First-principles data

In experiments on NbRu2Al (Fm-3m) at ambient pressure, the volume is 14.43 Å³/atom (diffraction). NbRu2Al [Fm-3m] (at 3 GPa) was studied in PET-OMAD-S (machine-learned potential), where its mean atomic volume equals 14 A^3/atom.
orthorhombic Co4HfZrSi4 [Cmmm] was studied in DFT (LDA), where its electronic density of states near the Fermi level (within about 0.4 eV) equals 0.537 states/eV per atom and its excess enthalpy over a mechanical mixture of I4/mmm Co2HfSi2 and I4/mmm Co2ZrSi2 equals 0.250 meV/atom.